crystal; space group; method; result; experiment
face-centered cubic cobalt metal; -; DFT-PBEsol; "elastic constant C12 194.9 GPa; elastic constant C44 163.1 GPa; largest spin moment on one atom 1.633 μB"; "C12 160 GPa (298 K), C44 92 GPa (298 K); Co (cubic close-packed (fcc), nanocrystalline, Fm-3m): ordered moment 1.8 μB (film, 21.6 nm, for Co, 300 K, SQUID magnetometry)"
fcc nickel; -; DFT-PBE; "elastic constant C12 158.7 GPa; elastic constant C44 129.8 GPa; largest spin moment on one atom 0.627 μB; Poisson's ratio (Hill average) 0.295; longitudinal speed of sound in a polycrystal 5.996 km/s; transverse speed of sound in a polycrystal 3.235 km/s"; C12 154.9 GPa (fcc, 298 K), C44 124.7 GPa (single crystal, 293 K, adiabatic), ordered moment 0.6 μB (fcc, for Ni, 0 K, neutron diffraction), Poisson's ratio 0.31 (293 K), longitudinal speed of sound 5.83 km/s, transverse speed of sound 3 km/s (polycrystal, 295 K)
bcc Fe; Im-3m; DFT (r2SCAN); "elastic constant C12 156.3 GPa; elastic constant C44 99.77 GPa; largest spin moment on one atom 2.692 μB; Poisson's ratio (Hill average) 0.336; longitudinal speed of sound in a polycrystal 5.820 km/s; transverse speed of sound in a polycrystal 2.891 km/s"; C12 141 GPa (α, bcc, single crystal, 298 K), C44 118 GPa (bcc, single crystal, 298 K), ordered moment 2.2 μB (for Fe, polarized neutron diffraction), Poisson's ratio 0.291 (treated as isotropic solid), longitudinal speed of sound 5950 m/s (293 K), transverse speed of sound 3.23 km/s (293 K, isotropic solid)